Calculated properties

PdCoPt₃Ni₃ (P4̄m2, #115); revPBE; magnetic moment: 0.7 μB per atom
beta-Ge3N4 (P63/m), started as P63/m; DFT-PBE (remark: without LO-TO splitting); highest optical phonon frequency at Γ: 866 cm^-1; vs observed: Ge3N4 (Fd-3m): highest zone-centre phonon 856 cm⁻¹ (powder, Raman spectroscopy)